Computed values

Crystal	Space group	System	Method	Remark	Result	observed
α-Bi2SeO5	-	-	r²SCAN+D3(BJ)-ATM	-	volume 16 Å³/atom	volume = 15.91 Å³/atom (293 K, diffraction)
Ag2S (silver sulfide)	P2_12_12_1, No. 19	-	HISS	-	volume 19 Å³/atom	Ag2S (P21/c): volume = 18.93 Å³/atom (diffraction)
In2SbBi	I-42d, No. 122	-	revPBE0	doubtful: the k-mesh, or the interpolation on it, may be too coarse	calculated bandgap 0.5 eV	-
ilmenite magnesium metastannate	-	-	r²SCAN	-	volume 11 Å³/atom	-
Lu2C3N6	R-3c, No. 167	fixed Sc2C3N6 cell	PBEsol	-	calculated bandgap 3.7 eV	-
Rb2AuF	Cmcm, No. 63	-	r²SCAN+SOC	-	volume 30 Å³/atom	-
ordered GaTe0.25Se0.25S0.5	Cm, No. 8	-1% isotropic strain within the (100) plane	r²SCAN+rVV10	-	calculated direct band gap 1.531 eV	-
AgTaSe3	Cmcm, No. 63	-	BEEF-vdW	-	D(E) averaged from about 0.2 eV below to about 0.2 eV above EF 0.065 states/eV per atom	-
MgZrZn	P4/nmm, No. 129	+3.6% isotropic strain within the (001) plane	r²SCAN	-	lowest optical phonon frequency at Γ (imaginary shown as negative) 81.91 cm^-1	-
Ta4Mo	I4/m	-	EAM (force field)	-	volume 17 Å³/atom	-
MgZn2O3	P-3m1	-	rigid-ion Morse (force field)	-	ΔE relative to Imm2 -103.0 meV atom⁻¹	-
ordered CdBe2S1.5Se1.5	P3m1, No. 156	-	PBEsol+D3(BJ)	-	average electron effective mass 0.25 m0	-
Ta2Zr2MoP5	P-6m2, No. 187	-	PET-OMat-S (machine-learned potential)	-	E_f -1.0 eV/atom	-
WGe5C6	C222, No. 21	-	GFN1-xTB (tight binding)	-	volume 13 Å³/atom	-
Cu2CdTiS4	I-42m	-0.5% uniaxial strain along [100]	PBEsol	-	lowest optical phonon frequency at Γ (imaginary shown as negative) 58.13 cm^-1	-
TaW5Ti2	I4/mmm, No. 139	-	PBEsol	-	D(E) averaged from about 0.2 eV below to about 0.2 eV above EF 1.033 states/eV per atom; modulus of rigidity (Hill average) 70.82 GPa; Young's modulus (Voigt–Reuss–Hill average) 194.1 GPa; c11 356.5 GPa; c12 183.3 GPa; c13 203.3 GPa	-
AlB4N5	R3m, No. 160	-	PET-MAD-S 1.6 (machine-learned potential)	-	volume 7 Å³/atom	-
TaMoN2	Pmma, No. 51	-	PBEsol	without LO-TO splitting	maximum zone-center phonon frequency (no LO-TO splitting) 610 cm^-1	-
CaWO4	I41/a	+2.25% shear strain between [001] and [110]	SOGGA	-	calculated direct band gap 4.010 eV	-
FeNi4	Immm, No. 71	-	r²SCAN	-	net magnetic moment μ 1.2 Bohr magnetons per atom	Fe0.2Ni0.8 (alloy, Fm-3m): saturation moment per atom = 1.06 μB (magnetization below 5 K)
orthorhombic SrCuO2	-	under 2.5 GPa pressure	PET-MAD-S 1.6 (machine-learned potential)	without LO-TO splitting	maximum zone-center phonon frequency (no LO-TO splitting) 582 cm^-1	SrCuO2 (Cmcm) at ambient pressure: highest zone-centre phonon = 580 cm⁻¹ (single crystal, polarized far-infrared reflectivity fit)
Sr4Cd4SiGe3	I4mm	-	LDA	doubtful: it includes the strain energy of another functional's geometry	E_f -0.5 eV/atom	-
Pd5Ge	R32, No. 155	-	r²SCAN	without LO-TO splitting	maximum zone-center phonon frequency (no LO-TO splitting) 221 cm^-1	-
RbAgCdTe2	I-4m2	on the lattice of RbNaCdTe2	HSE06	-	calculated bandgap 1.4 eV	-